Benchmark for niocalite (Ca7NbSi4O17F)

Density. Experiment gives 3.32 g/cm³ (niocalite, measured specific gravity, natural crystal) and 3.3 g/cm³ (niocalite, calculated from X-ray cell). Calculations give 3.29 g/cm³ with r2SCAN.

Volume. In the lab it is 13.07 Å³/atom (diffraction). Calculations give 13.08 Å³/atom with r2SCAN.